Calculated properties

monoclinic Sc3BN4 (Pm), at 3 GPa by HSE06 => calculated direct band gap 2.032 eV
orthorhombic TaVSi4 (C222) by PBE (remark: doubtful: it includes the strain energy of another functional's geometry) => ΔHf -0.4 eV per atom
zinc-blende aluminium nitride, +1.6% biaxial strain in the (001) plane by PBEsol => εs 9; vs experimental value: AlN (F-43m): static permittivity = 8.07 (film, from the ellipsometric dielectric function)
cubic barium lithium fluoride (LiBaF3) (Pm-3m) by HSE06@PBE => calculated direct band gap 8.876 eV; vs experimental value: band gap = 9.8 eV
orthorhombic ordered Hf0.25Ti0.75O2 (Cmmm), +1.5% biaxial strain in the (100) plane by GLLB-SC => calculated band gap Eg 3.9 eV
HfZrO4 (Cmmm) by PBEsol (remark: doubtful) => me* 0.84 m0
trigonal copper thiogallate (CuGaS2) (P3m1) by MACE-MPA-0 (machine-learned potential) => bulk modulus B0 67 GPa; vs experimental value: CuGaS2 (gallite, I-42d): bulk modulus = 96 GPa (isothermal, static compression)
monoclinic Au5Cu3Sn8 (C2/m), -1.5% biaxial strain in the (001) plane by PBE => density of states within about 0.4 eV of the Fermi energy 0.368 states/eV per atom, strain energy Es 3.309 meV atom⁻¹, average in-plane stress (tensile positive) -1.549 GPa